DFT results

In experiments on YbS (Fm-3m), the zone-centre TO phonon is 203 cm⁻¹ (77 K, IR). We ran revTPSS on rock-salt YbS and found that its TO phonon frequency at Γ is 245 cm⁻¹.

When PtFe (P4/mmm) is measured, the net moment is 1.7 μB/atom. We ran B3LYP on L10 PtFe and found that its magnetic moment per atom is 1.81 μB per atom.

When ScB2 (P6/mmm) is measured, the volume is 10.08 Å³/atom (diffraction). We ran HSEsol on AlB2-type ScB<sub>2</sub> and found that its V/N is 9.8 Å^3/atom.

When TlAgSe2 [P-31m] is calculated with BEEF-vdW, the formation energy is 0.09 eV per atom.

In experiments on In (I4/mmm), a = 3.25, c = 4.95 Å (A6, body-centred tetragonal cell). When body-centered tetragonal In is calculated with r2SCAN, the length of lattice vector a is 3.286 Å and the length of lattice vector c is 4.871 Å.

When Na3MoO4Cl (P4/nmm) is measured, the volume is 16.66 Å³/atom (296 K, diffraction). When Na3MoO4Cl [P4/nmm] is calculated with HSE06, the V/N is 16.8 Å^3/atom.

We ran vdW-DF3-opt2 on iridarsenite (IrAs2) [P21/c] and found that its formation energy is -0.45 eV per atom.

In the lab, ScPt3 (Pm-3m) shows a formation enthalpy of -380 kJ/mol, or -0.98 eV/atom. When L12 ScPt3 [Pm-3m] is calculated with HSE06, the formation energy is -1.17 eV per atom.

In experiments on Cs3Sb2Br9 (P-3m1), the band gap is 2.36 eV (trigonal). We ran DD-r²SCANH with spin-orbit coupling on trigonal Cs<sub>3</sub>Sb<sub>2</sub>Br<sub>9</sub> [P-3m1, #164] (using the r2SCAN-rVV10 relaxed structure) and found that its computed energy gap is 2.91 eV.

When trigonal Bi<sub>2</sub>Cs<sub>3</sub>I<sub>6</sub>Cl<sub>3</sub> [P-3m1, #164] is calculated with B3LYP (remark: it relaxed far from the starting structure), the V/N is 49.8 Å^3/atom.

Experiment gives InZr2C (P63/mmc) a = 3.34, c = 14.91 Å (MAX phase). When InZr<sub>2</sub>C MAX phase is calculated with r2SCAN, the length of lattice vector c is 15.037 Å.

Measurements on CdIn2Te4 (I-4) find a volume of 34.10 Å³/atom (diffraction). When defect chalcopyrite CdIn2Te4 [I-4] is calculated with PBE+D3, the V/N is 34.7 Å^3/atom.

Experiment gives MgF2 (P42/mnm) an optical gap of 11.8 eV (single crystal, approximate one-photon absorption edge). When rutile MgF<sub>2</sub> [P4<sub>2</sub>/mnm, #136] is calculated with PBE, the computed direct band gap is 6.80 eV.

When cubic VRu<sub>2</sub>Ge [Fm-3m, #225] is calculated with optB86b-vdW, the length of lattice vector a is 5.989 Å.

We ran PBE+D3 on stibnite Sb<sub>2</sub>S<sub>3</sub> and found that its G<sub>iso</sub> is 19.6 GPa, its aggregate Young's modulus is 49.3 GPa, its Poisson's ratio of a randomly oriented polycrystal is 0.256, its elastic stiffness coefficient c<sub>11</sub> is 41.8 GPa, its elastic stiffness coefficient c<sub>12</sub> is 18.7 GPa and its elastic stiffness coefficient c<sub>13</sub> is 15.4 GPa.

We ran PBE0 on orthorhombic Cr<sub>2</sub>MgO<sub>4</sub> [Cmcm, #63] and found that its G<sub>iso</sub> is 106 GPa, its aggregate Young's modulus is 271 GPa, its Poisson's ratio of a randomly oriented polycrystal is 0.280, its elastic stiffness coefficient c<sub>11</sub> is 416 GPa, its elastic stiffness coefficient c<sub>12</sub> is 116 GPa and its elastic stiffness coefficient c<sub>13</sub> is 73.6 GPa.